First-principles data

formula	space group	system	method	remark	result	experiment
Ba2FeNbO6	P4/mmm	+1.6% biaxial strain in the (110) plane	CHGNet 0.3.0 (machine-learned potential)	-	strain energy Es 4.375 meV/atom; average in-plane stress (tensile positive) 3.172 GPa	-
trigonal TiHfSi₂C₄	P3m1	biaxial ε∥ = -1.5%, (0001) plane	GGA-PBE	-	strain energy Es 7.051 meV/atom; average in-plane stress (tensile positive) -5.791 GPa	-
clinopyroxene MgGeO3	C2/c	+2.4% uniaxial strain along [001]	GGA-PBE	-	computed smallest valence-to-conduction band gap at the same k-point 2.790 eV	unstrained MgGeO3 (Pbca): optical gap 5.68 eV (polycrystal, 295 K, diffuse reflectance)
Mg3Zn2CdO6	Pm	-2.4% uniaxial strain along [010], other dimensions held	GGA-PBEsol	-	strain energy Es 4.662 meV/atom; uniaxial stress σ (positive in tension) -4.715 GPa	-
trigonal AlBN₂	P3m1	+2% biaxial strain parallel to (0001), zero out-of-plane strain	GGA-PBE	-	mh* (harmonic average over directions) 0.786 m_e	-
cubic In₄N₃P	P4̄3m	-	GGA-PBEsol	-	enthalpy of formation 0.08 eV/atom	-
trigonal Hf₂SSe₂Te	P3m1	ordered P3m1 structure with 30% unlike-atom pairs	GGA-PBEsol	doubtful: it includes the strain energy of another functional's geometry	energy difference ΔE with respect to the P3m1 arrangement having 20% dissimilar-atom pairs -2.319 meV/atom	-
tetragonal scandium niobate	P4̄m2	-	r2SCAN+D3(BJ)-ATM	-	V/N 10.5 Å^3/atom	-
rhombohedral In₆TeO₁₂	R3̄	-	GGA-PBEsol	-	enthalpy of formation -1.51 eV/atom	-
monoclinic GaInSc₃N₅	Cm	biaxial ε∥ = +2.4%, (001) plane	GGA-PBEsol	-	V/N 11.5 Å^3/atom	-
trigonal AlBNP	P3m1	biaxial ε∥ = -1%, (0001) plane	GGA-PBE	without LO-TO splitting	highest phonon wavenumber at q = 0 (without LO–TO splitting) 835 cm^-1	-
Ta2AsP	Imm2	-	GGA-PBE	-	Hill shear modulus 106.7 GPa; Young's modulus (Voigt–Reuss–Hill average) 269.5 GPa	-
trigonal NbPtSe₂Te₂	P3m1	-	GGA-PBEsol	-	average DOS within approximately ±0.2 eV of the Fermi level 0.553 states/eV per atom	-
rhombohedral VMnO₃	R3̄	under 3 GPa pressure	HSEsol	-	maximum atom-resolved spin moment 3.996 Bohr magnetons	-
orthorhombic Cd₃MgTe₄	Amm2	-	GGA-PBE	-	me* 0.08 m_e	-
tetragonal ZrHfGeSiO₈	I4̄	biaxial ε∥ = +1.6%, (001) plane	DFT-LDA	doubtful	mh* (harmonic average over directions) 1.541 m_e	-
zinc-blende SiGe	F4̄3m	-	r²SCAN	-	V/N 21.4 Å^3/atom	-
trigonal ZnMgSe₂	P3m1	-	MACE-MPA-0 (machine-learned potential)	without LO-TO splitting	highest phonon wavenumber at q = 0 (without LO–TO splitting) 306 cm^-1	-
hexagonal tungsten carbide	P6̄m2	-	SCAN	-	average DOS within approximately ±0.2 eV of the Fermi level 0.137 states/eV per atom	-
rock-salt chromium nitride	-	-	DFT-LDA	not the ground state	net spin moment 0.63 μ_B/atom	-
trigonal Ge₂As₂Te₅	P3̄m1	+1.5% [112̄0] uniaxial strain	rev-vdW-DF2	doubtful: the k-points may have missed a band edge, or a crossing of bands	computed smallest valence-to-conduction band gap at the same k-point 0.361 eV	-
tetragonal rubidium tetrafluoroferrate(III)	P4/mmm	biaxial ε∥ = +3%, (001) plane	SCAN	-	maximum atom-resolved spin moment 4.202 Bohr magnetons	-
AuCuSn2	Pnnm	-2% uniaxial strain along [010]	r²SCAN	-	V/N 20.8 Å^3/atom	-
cubic WNb	Pm3̄m	-	GGA-PBE	-	computed E_gap 0.00 eV	-
orthorhombic Sn₃Pb₃STe₅	Pmmm	-	r²SCAN	-	unit-cell parameter a 4.503 Å; cell length b 6.382 Å; unit cell dimension c 13.53 Å; crystal density 7.039 g cm⁻³; average nearest-neighbor distance 3.144 Å	-
trigonal Sn₃Se₂Te₄	P3m1	-	PBE+D3(BJ)	-	computed E_gap 0.00 eV	-
Ta2O5	Pmmn	+1.5% uniaxial strain along [001]	GGA-PBEsol	-	V/N 14.0 Å^3/atom	unstrained Ta2O5 (Pmmm): volume 12.73 Å³/atom (diffraction)
cubic tungsten diphosphide	Pa3̄	-	r²SCAN	-	computed E_gap 0.00 eV	WP2 (Cmc21): band gap 0 eV (a metal, no gap)
cubic Mo₂NbNi	Fm3̄m	-	GGA-PBEsol	-	computed E_gap 0.00 eV	-
monoclinic MoReO₆	P2₁/m	-	rVV10	-	computed E_gap 0.00 eV	-
Al2AsP	P-4m2	-3% uniaxial strain along [001]	GFN1-xTB (tight binding)	-	V/N 21.3 Å^3/atom	-
rhombohedral RuCdP₂	R3m	-	GGA-PBEsol	-	unit-cell parameter a 3.806 Å; unit cell dimension c 19.39 Å; crystal density 5.640 g cm⁻³; average nearest-neighbor distance 2.296 Å	-